DFT results

Task: estimate the r2SCAN+rVV10 result for MnBr₂ (manganese(II) bromide) (P-3m1, #164).
Answer: volume 26.4 Å³ per atom

Q: What does r2SCAN+rVV10 give for Tl2Cu2SnSe4 (P42/mcm)?
A: The volume is 24.7 Å³ per atom.

Q: What does rev-vdW-DF2 give for Hg₄TeI₂ (C2, #5)?
A: The volume is 33.6 Å³ per atom.

Task: estimate the r2SCANh result for CdHfTeO6 (P321).
Answer: volume 12.4 Å³ per atom

Q: What does r2SCAN+rVV10 give for TaVO₄ (P2₁/c, #14)?
A: The volume is 11.0 Å³ per atom.

Task: estimate the r2SCAN+rVV10 result for NiCr₂S₄ (P2₁/m, #11).
Answer: volume 15.9 Å³ per atom

Task: estimate the DFT-HSE06 result for Ca2YTaO6 (R-3).
Answer: volume 13.4 Å³ per atom

Task: estimate the DFT-r2SCAN result for V2H (P42/nmc).
Answer: volume 9.7 Å³ per atom

Task: estimate the r2SCAN+U result for SrNiTeO₆ (P6₃, #173).
Answer: volume 13.8 Å³ per atom

Task: estimate the DFT-r2SCAN result for Y2Os2Rh3B4 (Fmmm).
Answer: volume 13.8 Å³ per atom

Task: estimate the DFT-r2SCAN result for Co₅Au (P4/nmm, #129).
Answer: volume 12.1 Å³ per atom

Q: What does DFT-PBE give for MgTiF6 (Fm-3m)?
A: The volume is 14.8 Å³ per atom.

Q: What does r2SCAN+rVV10 give for Cs₂SiH₂Br₄ (I4/mmm, #139)?
A: The volume is 32.0 Å³ per atom.

Task: estimate the DFT-r2SCAN result for MgAl₂S₄ (magnesium thioaluminate) (I-42d, #122).
Answer: volume 20.7 Å³ per atom
Experiment gives MgAl2S4 (Pnma) a volume of 19.10 Å³/atom (diffraction).

Q: What does DFT-r2SCAN give for Li3NdMg2Pt3 (Amm2)?
A: The volume is 17.8 Å³ per atom.

Q: What does DFT-r2SCAN give for LiHfZrN₃ (R-3m, #166)?
A: The volume is 11.3 Å³ per atom.

Q: What does DFT-r2SCAN give for ThAu2Si2 (I4/mmm)?
A: The volume is 19.2 Å³ per atom.

Task: estimate the r2SCAN+U result for TlMnPO₄ (P6₃, #173).
Answer: volume 16.4 Å³ per atom

Task: estimate the HSEsol result for SnTaSe₂ (P6₃/mmc, #194).
Answer: volume 22.6 Å³ per atom

Task: estimate the r2SCAN+U result for LiCo₂CrO₄ (P1, #1).
Answer: volume 9.2 Å³ per atom

Q: What does r2SCAN+U give for Rb₂MnPtF₆ (I4/mmm, #139)?
A: The volume is 17.2 Å³ per atom.

Task: estimate the DFT-r2SCAN result for BaCd₂(PO₄)₂ (R-3, #148).
Answer: volume 13.2 Å³ per atom

Task: estimate the r2SCAN+U result for Li10Fe9O19 (P-1).
Answer: volume 8.9 Å³ per atom

Task: estimate the DFT-r2SCAN result for Fe4Ni2B3 (I4/mcm).
Answer: volume 8.9 Å³ per atom

Task: estimate the r2SCAN+rVV10 result for Tl₂SnS₃ (C2/m, #12).
Answer: volume 26.2 Å³ per atom
In experiments on it, the volume is 27.15 Å³/atom (diffraction).

Task: estimate the DFT-HSE06 result for KNaZn₂P₂ (P-3m1, #164).
Answer: volume 22.4 Å³ per atom

Task: estimate the DFT-r2SCAN result for NaCuPdO₄ (P2/m, #10).
Answer: volume 13.0 Å³ per atom

Task: estimate the r2SCAN+rVV10 result for Na3Au3Sb2 (R-3m).
Answer: volume 24.5 Å³ per atom

Task: estimate the r2SCAN+rVV10 result for CsCo3Te3 (P63/m).
Answer: volume 26.5 Å³ per atom

Task: estimate the r2SCAN+D4 result for C₅H₃NCl₄ (P1, #1).
Answer: volume 16.8 Å³ per atom

Q: What does r2SCAN+rVV10 give for ordered ZrBr₁.₅Cl₀.₅ (Pm, #6)?
A: The volume is 24.6 Å³ per atom.

Q: What does r2SCAN+U give for ilmenite-type MnVO₃ (P-1, #2)?
A: The volume is 10.6 Å³ per atom.